Sc$_{5}$AsS$_{4}$ (space group Immm, No. 71) by r2SCAN → mean atomic volume 18.3 Å³/atom
YFe$_{2}$ (space group Fd-3m, No. 227) by PBEsol → magnetic moment 0.96 Bohr magnetons per atom [observed: saturation moment per atom 0.967 μB (cubic, magnetization)]
CaZn$_{2}$O$_{3}$ (space group Immm, No. 71) by LDA → calculated smallest direct gap 2.145 eV
C$_{10}$H$_{6}$O$_{6}$ (space group C2/c, No. 15), P = 1.5 GPa by r2SCAN+D3(BJ) → mean atomic volume 9.0 Å³/atom [observed: C10H6O6 (C2/c) at ambient pressure: volume 10.47 Å³/atom (296 K, diffraction)]
ZnRhCl$_{6}$ (space group R-3, No. 148) by PBEsol → crystallographic density D$_{x}$ 3.940 g/cm3, mean NN distance 2.329 Å, a-axis length 5.918 Å, lattice parameter c 15.88 Å, ⟨d⟩ from the Cl site to its 2 NNs 2.378 Å
ZrSeS$_{4}$ (space group P2/m, No. 10) by r2SCAN+D3(BJ) → mean atomic volume 22.1 Å³/atom
In$_{2}$Al$_{6}$As$_{7}$Bi (space group P3m1, No. 156) by PET-OMat-S (machine-learned potential) → formation energy -0.32 eV/atom
zincblende Si$_{0.5}$Ge$_{0.5}$, uniaxial strain ε = -3.6% along [001] by PBEsol0 → calculated smallest direct gap 3.268 eV